First-principles data

At the PET-OMat-S (machine-learned potential) level, ZnHgSe2 [P3m1] shows a volume of 27.1 Å³ per atom.
At the DFT-PBEsol level, HfTiN2 [P4/nmm] (superlattice period 2 + 2) shows a phonon-limited resistivity at 300 K of 25.4 μΩ cm.
At the DFT (LDA) level, BeSnS2 [P-4m2] shows a formation energy of -0.53 eV per atom.
According to DFT-PBEsol, MgPt [P-6m2] (with the lattice vectors of LiPt) has a mean distance to the nearest neighbour of 2.626 Å and a mean distance from the Mg site to its 12 nearest neighbours of 2.671 Å.
According to DFT-PBE, Ti2NbVN4 [Cmmm] (remark: doubtful: it includes the strain energy of another functional's geometry) has a formation energy of -1.36 eV per atom.
According to DFT-PBEsol, AuIn2 [Fm-3m] has a volume of 23.3 Å³ per atom. As measured, it has a volume of 22.91 Å³/atom (diffraction).
According to mBJ, Sc2InAlN4 [Cmmm] has a hole mass (harmonic mean over directions) of 0.436 m_e.
At the PET-OMAD-S (machine-learned potential) level, Zr4CN3 [Pm-3m] shows a bulk modulus of 232 GPa.
At the DFT-PBEsol level, NbO [Pm-3m] (at 1.5 GPa) shows a density of states within about 0.2 eV of the Fermi level of 0.367 states/eV per atom, a shear modulus (Hill average) of 158.6 GPa, a Young's modulus (Hill average) of 398.4 GPa, an elastic constant C11 of 591.5 GPa, an elastic constant C12 of 113.2 GPa and an elastic constant C44 of 119.7 GPa.
According to PBEsol+SOC, body-centered cubic Ba (at 4.5 gigapascals) has a density of states within about 0.2 eV of the Fermi level of 1.225 states/eV per atom and a mean Fermi velocity of 4.302 10⁵ m/s.
According to DFT-PBEsol, TiMo2B6 [R-3m] has a formation energy of -0.63 eV per atom.
At the PET-OMAD-S (machine-learned potential) level, lonsdaleite-type Sn shows a shear modulus (Hill average) of 16.67 GPa, a Young's modulus (Hill average) of 43.99 GPa, an elastic constant C11 of 63.16 GPa, an elastic constant C12 of 30.56 GPa, an elastic constant C13 of 26.99 GPa and an elastic constant C33 of 70.21 GPa. Experiment gives Sn (I41/amd) a shear modulus of 19 GPa (single crystal). Experiment gives Sn (β, I41/amd) a Young's modulus of 50 GPa.